At the r²SCAN level, orthorhombic intermetallic CoPdAgIn (Pmmm) shows a wavenumber of the lowest-lying optical phonon at the Brillouin zone centre (negative if imaginary) of 93.04 1/cm. According to r²SCAN, cubic intermetallic Ru3Rh (Pm-3m) has a bulk elastic modulus of 324 GPa. At the OFR2 level, monoclinic HfPtSSe3 (Pm) (remark: doubtful: it includes the strain energy of another functional's geometry) shows an E_f of -0.9 eV/atom. At the r²SCAN level, tetragonal barium strontium telluride BaSrTe2 (P4/mmm) (pressure: 1 GPa) shows a length of lattice vector a of 4.834 Å, a lattice parameter c of 6.835 Å, a crystal density of 4.993 g/cc, an average nearest-neighbor distance of 3.417 Å, a distance from strontium to the closest atom in its first coordination shell of 3.417 Å and a distance from strontium to the furthest atom in its first coordination sphere of 3.418 Å. According to PBEsol, hexagonal lanthanum palladium nickel antimonide La2PdNiSb2 (P-6m2) has an E_f of -1.0 eV/atom. According to LDA, rhombohedral BSF (R3m) (remark: doubtful: it includes the strain energy of another functional's geometry) has an E_f of -1.7 eV/atom. According to PBEsol, Mo2PtNi (P4/mmm) has a bulk elastic modulus of 281 GPa. At the LDA level, Ru3Ga (I4/mmm) shows a density of states within about 0.2 eV of the Fermi energy of 1.135 states/eV per atom and a mean magnitude of the group velocity on the Fermi surface of 3.606 10⁵ m/s. According to r²SCAN, Zn2SiO4-III (Pnma) has a volume per atom of 12 Å3/atom. When Zn2SiO4 (R-3) is measured, the volume is 12.46 Å³/atom (diffraction). At the RPA@r2SCAN level, cubic lithium vanadium osmium silicide LiVOsSi (F-43m) shows an E_f of -0.4 eV/atom. At the LDA level, rhombohedral Sr2TeI2 (R-3m) shows a volume per atom of 39 Å3/atom. According to mBEEF, rhombohedral barium osmium bismuth oxide Ba2OsBiO6 (R-3) (pressure: 6 GPa) (remark: not the ground state) has a maximum local spin moment of 2.088 μB. At the PBEsol+DMFT level, rhombohedral BaSrLaRuO6 (R3) (remark: not the ground state) shows a maximum long-time d-shell magnetic moment in the paramagnetic phase of 2.401 μB and a largest instantaneous d-electron local moment of 2.710 μB. According to LDA, hexagonal titanium niobium aluminum carbide Ti6NbAlC4 (P-6m2) (remark: doubtful: it includes the strain energy of another functional's geometry) has an E_f of -0.7 eV/atom. At the MS0 level, tetragonal intermetallic Ti2WNi (P4/mmm) shows a volume per atom of 15 Å3/atom. According to rMS-RPBEl, Ni2Si3 (P63/mmc) (on the lattice of Pt2Si3) has a density of states within about 0.2 eV of the Fermi energy of 0.340 states/eV per atom. According to LAK, orthorhombic tantalum zirconium titanium nitride Ta2ZrTiN4 (Cmmm) (remark: doubtful: the k-mesh, or the interpolation on it, may be too coarse) has a density of states within about 0.2 eV of the Fermi energy of 0.377 states/eV per atom. According to r²SCAN, CaMnRhP2 (I-4m2) has a density of states within about 0.2 eV of the Fermi energy of 0.370 states/eV per atom. According to MACE-MPA-0 (machine-learned potential), tetragonal intermetallic ZrCu2Pb2 (I4/mmm) (with the lattice vectors of ZrCu2Ge2) (remark: without LO-TO splitting) has a highest Γ-point phonon frequency of 304 1/cm. According to r2SCAN-L, tetragonal lanthanum yttrium vanadium oxide LaYV2O8 (I-4m2) (remark: doubtful) has a reciprocal of the direction-averaged inverse hole effective mass of 4.333 m_0. At the PET-OMAD-S (machine-learned potential) level, cubic intermetallic TiRhCu4 (F-43m) shows a G_Hill of 64.47 GPa, an E_Hill of 172.8 GPa, a single-crystal elastic constant C11 of 277.9 GPa, a single-crystal elastic constant C12 of 131.2 GPa, a single-crystal elastic constant C44 of 59.14 GPa and a VRH Poisson's ratio of 0.340. At the r²SCAN level, cubic intermetallic VMo (Fd-3m) shows an electron-phonon interaction constant lambda of 0.389 and a 300 K electron mean free path of 8.978 nm. According to DD-PBE0, ScKF4 (P4/mmm) has a calculated band-gap energy of 10.7 eV. At the BEEF-vdW level, ScRh2Pt (P4/mmm) shows a density of states within about 0.2 eV of the Fermi energy of 0.900 states/eV per atom, a mean magnitude of the group velocity on the Fermi surface of 4.213 10⁵ m/s, a G_Hill of 94.10 GPa, an E_Hill of 240.6 GPa, a single-crystal elastic constant C11 of 269.7 GPa and a single-crystal elastic constant C12 of 133.1 GPa. According to vdW-DF-cx, tetragonal WNbGeSi3 (P4/mmm) has a density of states within about 0.4 eV of the Fermi energy of 0.257 states/eV per atom. At the SCAN+rVV10 level, tetragonal intermetallic V4CrFe (P4/mmm) shows a density of states within about 0.2 eV of the Fermi energy of 0.599 states/eV per atom. According to r2SCAN+SOC, SnIn2Te4 (R-3m) has a density of states within about 0.2 eV of the Fermi energy of 0.246 states/eV per atom. According to WC, cubic intermetallic Y2CuAl (Fm-3m) (remark: doubtful: it includes the strain energy of another functional's geometry) has an E_f of -0.3 eV/atom. At the PBEsol level, tetragonal Si2CGe (P-4m2) (pressure: 7.5 GPa) shows a volume per atom of 14 Å3/atom. According to r²SCAN, tetragonal Mg2Zn3S4Se (I-4m2) has a volume per atom of 21 Å3/atom. At the PBEsol level, tetragonal manganese silver gold sulfide MnAgAu2S4 (I-42m) shows a net spin moment of 0.2 μB/atom. At the MACE-MPA-0 (machine-learned potential) level, orthorhombic intermetallic Ti3Zn2Al (Cmmm) shows a G_Hill of 61.69 GPa, an E_Hill of 158.3 GPa, a VRH Poisson's ratio of 0.283, a longitudinal sound speed in the polycrystalline material of 6.210 km/s, an aggregate shear-wave velocity V_S of 3.413 km/s and an elastic Debye temperature θ_D of 451.9 K.